CoRuGeSi in Pmn2$_{1}$ was studied in SevenNet-0 (machine-learned potential), where its average volume per atom equals 13.5 Å³/atom. Ni$_{2}$GeSi in Pmc2$_{1}$ was studied in RPBE, where its average volume per atom equals 13.3 Å³/atom. Within DFT (PBEsol), C15 HfZn2 in Fd-3m is found to have an isotropic Poisson ratio (VRH) of 0.282, a polycrystalline longitudinal sound velocity of 4.393 km/s, a S-wave velocity of the polycrystalline material of 2.422 km/s and a Debye temperature from elastic wave velocities of 320.5 K. In the lab, it shows a Debye temperature of 289 K (calorimetric, low-temperature thermal measurement). Within DFT (PBEsol), GaYN$_{2}$ in P4/mmm is found to have a Voigt–Reuss–Hill shear modulus of 106.0 GPa, an E$_{Hill}$ of 261.7 GPa, a stiffness matrix element C11 of 322.3 GPa, a stiffness matrix element C12 of 68.05 GPa, a stiffness matrix element C13 of 100.8 GPa and a stiffness matrix element C33 of 296.1 GPa. ZrO2 in P42/nmc (+1.5% uniaxial strain along [001]) was studied in rigid-ion Morse (force field) (remark: doubtful: this method may have relaxed the cell to another structure than the given one), where its average volume per atom equals 11.1 Å³/atom. In the lab, unstrained ZrO2 (P42/nmc) shows a volume of 11.16 Å³/atom (diffraction). Within r2SCAN meta-GGA, HfLaNO$_{2}$ in Imma is found to have a directional harmonic mean hole mass ⟨1/m$_{h}$*⟩⁻¹ of 0.526 m_e and a relative total energy (Pmma phase taken as zero) of -67.98 meV atom⁻¹. GaAs in P6$_{3}$/mmc (at a pressure of 12 GPa) was studied in GFN1-xTB (tight binding), where its average volume per atom equals 17.2 Å³/atom. Measurements on GaAs (F-43m) at ambient pressure find a volume of 22.59 Å³/atom (diffraction). Within PET-MAD-S 1.6 (machine-learned potential), AgLi$_{2}$Sb in Cmcm (ε$_{biax}$ = +2.4% in the (001) plane) is found to have an average volume per atom of 21.4 Å³/atom. When unstrained AgLi2Sb (F-43m) is measured, the volume is 17.83 Å³/atom (diffraction).